Simulation summary

Task: estimate the DFT (PBEsol) result for cubic IrMn<sub>3</sub>N (No. 221) (+0.5% (001) biaxial strain) (remark: doubtful).
Answer: density 11.96 g/cm³, mean distance to the nearest neighbour 2.012 Å, shortest distance from Mn to its first shell of neighbours 1.851 Å, longest distance from Mn to its first shell of neighbours 1.866 Å and strain normal to the (001) plane -0.291 %

Q: What does DFT (PBE) give for monoclinic LiFeP<sub>2</sub>O<sub>7</sub> (lithium iron(III) diphosphate) (No. 4) (magnetic ordering: ferromagnetic)?
A: The lattice constant a is 4.923 Å, the lattice constant b is 8.236 Å, the lattice constant c is 7.043 Å, the density is 2.906 g/cm³, the mean distance to the nearest neighbour is 1.613 Å and the β of the conventional cell is 108.7 °.
Experimentally, LiFeP2O7 (P21) has a = 4.809, b = 8.057, c = 6.928 Å (neutron powder diffraction, on the paper's own axes).

Q: What does SevenNet-0 (machine-learned potential) give for tetragonal ordered AgTa<sub>0.5</sub>Nb<sub>0.5</sub>O<sub>3</sub> (No. 123)?
A: The energy of formation is -1.9 eV per atom.

Task: estimate the MACE-MPA-0 (machine-learned potential) result for orthorhombic IrRuO<sub>4</sub> (No. 65) (-0.8% (010) biaxial strain).
Answer: volume 11 Å³ per atom